Computed values

crystal & symmetry & system & functional & remark & calculated direct gap E$_{g}$,dir [eV] & measured \\
\hline
In$_{4}$TeSe$_{2}$S & P3m1 & - & r2SCAN+rVV10 & - & 0.736 & - \\
AlGa$_{2}$InSb$_{4}$ & Cm & under 3 GPa pressure & DFT (LDA) & doubtful: the gap is so narrow that the bands may be crossed or inverted & 0.145 & - \\
CrSi$_{2}$ & P6$_{4}$22 & uniaxial [0001] strain of -1.2% & optB88-vdW & - & 0.590 & unstrained CrSi2 (P6222): smallest direct gap 0.67 eV (optical absorption) \\
Hg$_{2}$ClI & I4mm & uniaxial [110] strain of +2% & HSE06@PBE & - & 3.401 & - \\
BiAgS$_{2}$ & R$\bar{3}$m & ε = +3.6% along [11$\bar{2}$0], all other strain components zero & HSE06@PBE & - & 1.648 & - \\
GeZrO$_{4}$ & Pc & using the HfZrO$_{4}$ cell parameters & r2SCANh & - & 4.159 & - \\
alpha-PbO2-type ZnF$_{2}$ & - & - & PBE0@PBE & - & 6.880 & ZnF2 (P42/mnm): band gap 7.0 eV \\
CaK$_{2}$H$_{2}$I$_{2}$ & P4/mmm & - & HSE06@PBE & - & 4.765 & - \\
TiSrO$_{3}$ & I4/mcm & using the SrSnO$_{3}$ cell parameters & DFT (PBEsol) & - & 1.650 & unstrained TiSrO3 (perovskite, I4/mcm): band gap 3.26 eV (single crystal, 3 K, optical absorption) \\
Sn$_{3}$SiO$_{8}$ & P3m1 & - & HSE06@PBE & - & 3.657 & - \\
NbTaAg$_{2}$O$_{6}$ & R3 & - & DFT (PBE) & - & 2.092 & - \\
wurtzite BP & - & - & DFT (PBEsol) & - & 2.684 & BP (F-43m): smallest direct gap 4.25 eV (film, photo- and electroreflectance) \\
2H-WSSe & P63mc & +2% biaxial strain in the (0001) plane, other dimensions held & DFT (LDA) & - & 1.484 & WSSe (alloy, P63/mmc): optical gap 1.77 eV (1 layer, micro-photoluminescence peak) \\
Ag₆SiCrO₈ & R3, No. 146 & - & PBEsol+U & doubtful: it relaxed to a cell whose proportions differ from the given one's by over 8% & 0.673 & - \\
YBiSbO4Br & I4/mmm & +1.5% biaxial strain in the (001) plane & r2SCAN+SOC & - & 1.686 & - \\
MgSc2S4 & Fd-3m & started as I41/amd & MS2 & - & 2.052 & band gap 3.0 eV (powder, 300 K, optical) \\
GaS & - & sheet & DFT (PBEsol) & - & 2.654 & - \\
TaScO$_{4}$ & Cmmm & - & HSE03 & - & 3.917 & - \\
TiCaO$_{3}$ & R$\bar{3}$ & - & HSEsol & - & 5.305 & TiCaO3 (orthorhombic perovskite, Pnma): smallest direct gap 3.5 eV (Gamma-Gamma, approximate) \\
In3GaAl2P6 & P3m1 & +3.38% shear strain between [11-20] and [0001] & HSE06@PBE & - & 1.594 & - \\
cristobalite-type BPO$_{4}$ & I$\bar{4}$ & (001)-plane biaxial strain: -0.8% & HSE06@PBE & - & 9.701 & - \\
hexagonal ZnTe & P6$_{3}$mc & - & HSEsol & - & 1.863 & ZnTe (P63mc): band gap 2.3 eV (nanostructure, micro-photoluminescence of single nanowires at room temperature) \\
reidite (ZrSiO4) & I41/a & +1% biaxial strain in the (001) plane & HSE06@PBE & - & 6.321 & - \\
Al$_{3}$BN$_{4}$ & Pm & under 6 GPa pressure & HSE06@PBE & - & 5.754 & - \\
pre-perovskite TiPbO$_{3}$ & - & - & hybrid DFT (HSE06) & - & 3.500 & - \\
B$_{2}$AsSb & P$\bar{4}$m2 & (001)-plane biaxial strain: +1% & GW (G₀W₀@PBE) & - & 1.330 & - \\
Al$_{3}$P$_{2}$As & Imm2 & uniaxial [001] strain of -0.75% & DFT (PBEsol) & - & 1.442 & - \\
kochkarite (Bi$_{4}$PbTe$_{7}$) & P$\bar{3}$m1 & under 4 GPa pressure & B3LYP & doubtful: the step to a band edge, which was taken from another method's bands, may not hold here & 0.954 & Bi4PbTe7 (P-3m1) at ambient pressure: band gap 0.2 eV \\
ZnCdO$_{2}$ & P$\bar{4}$m2 & - & PBEsol0 & - & 2.041 & - \\
Ge$_{3}$Si & P$\bar{3}$m1 & - & DFT (LDA) & - & 0.249 & - \\
Ga$_{2}$In$_{4}$P$_{3}$As$_{3}$ & Cm & (001)-plane biaxial strain: -1.5% & DFT (PBE) & - & 0.451 & - \\
CaCN2 & R-3m & -1.2% uniaxial strain along [11-20] & HSE06@PBE & - & 5.470 & - \\